When Ga2Co3Y (space group P6/mmm) is calculated with r²SCAN, the maximum local magnetic moment is 1.87 Bohr magnetons, the μ_0M_s is 0.00 T, the absolute spin polarisation at the Fermi level is 0.00 % and the energy advantage of parallel spin alignment over the best alternative arrangement is -12 meV per magnetic atom.
When BaZnGeS4 (space group I222) is calculated with an estimate of Ce³⁺'s light (PBEsol ΔSCF and a learned potential's force constants, scaled to measurement), the est. Ce(III) 5d-to-4f transition energy in emission is 3.06 eV.
We ran r²SCAN on NdZn3V4O12 (space group Im-3) and found that its average volume per atom is 10.1 Å³ per atom.
When the C_i defect in Pt2Cr (space group I4/mmm) is calculated with r²SCAN, the E_bind (single C interstitial) is -2.32 eV, the ΔV_rel(C_i) is 6.4 Å3 and the net cell magnetic moment change ΔM for one added C atom is 0.19 Bohr magnetons.
We ran a learned potential, Reuss's bound at 300 K, on a structure that the potential relaxed and DFT didn't on TaZr2B6 (space group P6/mmm) and found that its Reuss bulk modulus at 300 K from a machine-learning interatomic potential is 260.8 GPa.
We ran r²SCAN on Lu5Se2S5 (space group C2/m) and found that its ΔEf is -2.20 eV per atom.
We ran HSE06 on MoO5S (space group P4/n) (remark: the magnetic order is undecided) and found that its magnetic moment is 0.00 μB per atom.
When CrZr5Sb2 (space group I4/mcm) is calculated with r²SCAN, the ΔEf is -0.53 eV per atom.
When the (210) surface of V6GeSi (space group Pm-3) is calculated with PBEsol, the E_vac − EF is 4.29 eV.
When TaAl3 (space group R-3m) is calculated with r²SCAN, the ΔEf is 0.00 eV per atom. Measurements on TaAl3 (I4/mmm) find a formation enthalpy of -95.3 kJ/mol (298 K, Knudsen effusion mass spectrometry).
We ran r²SCAN on NiHf3Ge3 (space group C2/m) and found that its average volume per atom is 16.9 Å³ per atom.
When Sn2O3 (space group R-3) is calculated with r2SCAN+rVV10, the bulk modulus B0 is 40 GPa.